DFT results

r2SCAN run on BaSb2O6 (space group P-31m) finished: formation energy from the elements = -2.1 eV per atom
r2SCAN run on TaNbMoSi6 (space group P3112) finished: formation energy from the elements = -0.5 eV per atom
r2SCAN run on monoclinic ZnInGaAs₂S (space group Cm) finished: formation energy from the elements = -0.5 eV per atom
r2SCAN run on LuTa2N2 (space group P-3m1) finished: formation energy from the elements = -1.3 eV per atom
r2SCAN run on hexagonal FeBe₃Al₂ (space group P6₃/mmc) finished: formation energy from the elements = -0.1 eV per atom
r2SCAN+U run on Magnéli phase Ti6O11 (space group P-1) finished: formation energy from the elements = -3.3 eV per atom [expt.: formation enthalpy = -5248.1 kJ/mol, or -3.1996 eV/atom (298 K)]
r2SCAN+U run on trigonal Ag₄NiCo₂MnO₈ (space group P312) finished: formation energy from the elements = -1.0 eV per atom
r2SCAN run on tetragonal ordered Zr₀.₅Ti₀.₅N (space group I4₁/amd) finished: formation energy from the elements = -1.9 eV per atom
r2SCANh run on cubic BaZrO₃ (space group Pm3̄m) finished: formation energy from the elements = -3.6 eV per atom [expt.: BaZrO3 (cubic perovskite, Pm-3m): formation enthalpy = -1780 kJ/mol (powder, 298.15 K, emf third-law analysis combined with binary oxide data)]
r2SCAN run on Sc2NbRu3 (space group Cmmm) finished: formation energy from the elements = -0.6 eV per atom
r2SCAN+rVV10 run on orthorhombic RhAsSe (space group Pmn2₁) finished: formation energy from the elements = -0.7 eV per atom
r2SCAN run on orthorhombic Al₂Te₃ (space group Cmc2₁) finished: formation energy from the elements = -0.5 eV per atom [expt.: Al2Te3 (phase not stated): formation enthalpy = -318.8 kJ/mol (298 K)]
HSE06 run on BN (space group Pm), no spin finished: formation energy from the elements = -1.2 eV per atom [expt.: BN (phase not stated): formation enthalpy = -251 kJ/mol (298 K, fluorine bomb calorimetry)]
r2SCAN run on cubic ZnSc₂₆N₂₇ (space group Fm3̄m) finished: formation energy from the elements = -2.1 eV per atom
r2SCAN run on orthorhombic Ag₂CdGeTeS₃ (space group Pmn2₁) finished: formation energy from the elements = -0.4 eV per atom
optB86b-vdW run on orthorhombic Pt₄Zn₃Ga (space group Pmmm) finished: formation energy from the elements = -0.6 eV per atom